DFT results

| crystal | symmetry | system | experiment | theory | remark | result |
|---|---|---|---|---|---|---|
| tetragonal Al₃Ni₂Ru | #123 | - | - | r²SCAN+rVV10+SOC | - | volume 12.3 Å³/atom |
| orthorhombic AgCo₃La₂Si₄ | #21 | - | - | mBEEF | doubtful: it includes the strain energy of another functional's geometry | formation energy -0.57 eV/atom |
| orthorhombic Cd₂BeO₃ | #44 | - | - | DFT (r2SCAN) | - | formation energy -1.64 eV/atom |
| Y5Co4Cu | P4/mmm | - | - | PET-OMat-S (machine-learned potential) | - | lowest optical phonon at the zone centre (negative if imaginary) 41.90 cm⁻¹ |
| Li3TaSe2Te2 | Cmm2 | +0.75% uniaxial strain along [010] | - | DFT (PBEsol) | - | lowest optical phonon at the zone centre (negative if imaginary) 34.33 cm⁻¹; mean electronic relative permittivity 4.010; long-wavelength refractive index (mean over directions) 2.002 |
| hexagonal CuCNTe | #186 | - | - | vdW-DF2 | - | volume 26.0 Å³/atom |
| orthorhombic AlMoNb₂ | #40 | - | - | DFT (PBEsol) | - | volume 16.3 Å³/atom |
| orthorhombic PbNb₃ | #63 | - | PbNb3 (Pm-3n): formation enthalpy = -41.6 kJ/mol, or -0.1078 eV/atom (high-temperature direct synthesis calorimetry) | hybrid DFT (HSE06) | - | formation energy 0.04 eV/atom |